Simulation summary

| Crystal | Space group | Case | observed | Method | Remark | Result |
|---|---|---|---|---|---|---|
| HfTaC2 | P4/mmm | (110) surface, 6.8 Å film | - | PBEsol | - | γ_surf 1.8 J/m2 |
| LiCoF₄ | P2₁/c, monoclinic | (010) surface plane, 4.8 Å thick film | - | MACE-MPA-0 (machine-learned potential) | not the ground state | γ_surf 0.3 J/m2 |
| Sn2MoWO10 | Pm | - | - | r2SCAN+SOC | - | atomic volume 16 Å³ per atom |
| 1T-platinum ditelluride | - | - | PtTe2 (layered 1T, P-3m1): band gap = 0.5 eV (monolayer, scanning tunneling spectroscopy) | r2SCAN+SOC | - | theoretical electronic band gap 0.0 eV |
| WMoGe2Si2 | P4mm | neutral Mo vacancy, 24-atom cell | - | r2SCAN | - | density of states within about 0.4 eV of the Fermi energy 0.194 states/eV per atom |
| ordered Ge₁.₅Si₁.₅N₄ | Pm, monoclinic | gallium-for-silicon substitution (site 2 of 3), 1 out of 6 | - | SevenNet-l3i5 (machine-learned potential) | - | substitutional energy 3.1 eV |
| LuTaO4 | P2/c | - | - | r2SCAN0 | - | theoretical electronic band gap 7.1 eV |
| Ag₂CuAl₂ | Immm, orthorhombic | (010) surface plane, 3.9 Å thick film | - | r2SCAN | - | density of states within about 0.2 eV of the Fermi energy 0.508 states/eV per atom |
| ordered ZnIn₀.₅Ga₀.₅AlO₄ | C2/m, monoclinic | - | - | PBEsol | doubtful | hole conductivity effective mass (directional harmonic mean) 2.057 m₀ |
| NaSbSSe | R3m, rhombohedral | (11-20) surface plane, 6.1 Å thick film | - | HSE06@PBE | - | electron affinity 3.8 eV |
| ordered ZnTe₀.₅Se₀.₂₅S₀.₂₅ | P-42m, tetragonal | neutral tellurium-on-sulfur antisite defect, 32 atoms per supercell, pure elements as reference | - | revPBE | doubtful: it includes the strain energy of another functional's geometry | defect formation enthalpy ΔHf 0.9 eV |
| NbSeSBr₂ | Cm, monoclinic | - | - | SCAN | doubtful: it includes the strain energy of another functional's geometry | formation energy from the elements -1.0 eV/atom |
| SnWTe₄ | P-6m2, hexagonal | indium-for-tin substitution, 1 out of 4 | - | rev-vdW-DF2 | - | substitutional energy 0.0 eV |
| fcc titanium | - | (110) surface plane, 22.9 Å thick film | Ti (phase not stated): mean surface energy = 1.69 J/m² (at melting point) | PBEsol | - | γ_surf 2.1 J/m2 |
| Ni₃Al₅ | P4/mmm, tetragonal | - | - | r2SCAN | doubtful: it includes the strain energy of another functional's geometry | formation energy from the elements -0.5 eV/atom |
| ThCr₂B₆ | Immm, orthorhombic | - | - | r2SCAN | - | density of states within about 0.4 eV of the Fermi energy 0.370 states/eV per atom |
| Lu₂GeSiO₇ | Cm, monoclinic | - | - | HSE06@PBE | - | theoretical electronic band gap 6.2 eV |
| K4BePAs | R3m | (11-20) surface, 14.2 Å film | - | HSE06 | - | theoretical lowest direct band-gap energy E_dir 0.956 eV |
| 4H-silicon carbide | P6₃mc, hexagonal | nitrogen-for-carbon substitution (site 2 of 2), 1 out of 16 | - | vdW-DF-C09 | doubtful | net spin magnetisation per cell 0.180 μB; largest atomic spin magnetic moment 0.024 μB |
| ordered Hf₀.₅Zr₀.₅STe | Pm, monoclinic | - | - | r2SCAN | doubtful: the k-mesh, or the interpolation on it, may be too coarse | density of states within about 0.2 eV of the Fermi energy 0.155 states/eV per atom |
| ordered In₀.₅Ga₀.₅As | Cm, monoclinic | - | - | PET-OMAD-S (machine-learned potential) | - | atomic volume 25 Å³ per atom |
| GaAl₂N₃ | Cmc2₁, orthorhombic | neutral gallium-on-nitrogen antisite defect (next to 1 Al and 3 Ga), calculated in a cell of 24 atoms | GaAl2N3 (alloy, P63mc): band gap = 4.87 eV (film, optical transmittance and reflectance) | PBEsol | doubtful: the moment doesn't fit the electron count, so bands are partly filled on this k-mesh | theoretical widest gap in the density of states around EF 1.342 eV; theoretical HOMO-LUMO energy gap ΔEHL 0.000 eV |
| cobalt arsenic sulfide (CoAsS) | P2₁3, cubic | - | - | PBEsol | - | electron band mass 2.43 m₀ |
| Mo₃ReS₇Te | P3m1, trigonal | neutral rhenium-on-molybdenum antisite defect (site 1 of 3), calculated in a cell of 36 atoms | - | rVV10 | - | density of states within about 0.4 eV of the Fermi energy 0.401 states/eV per atom |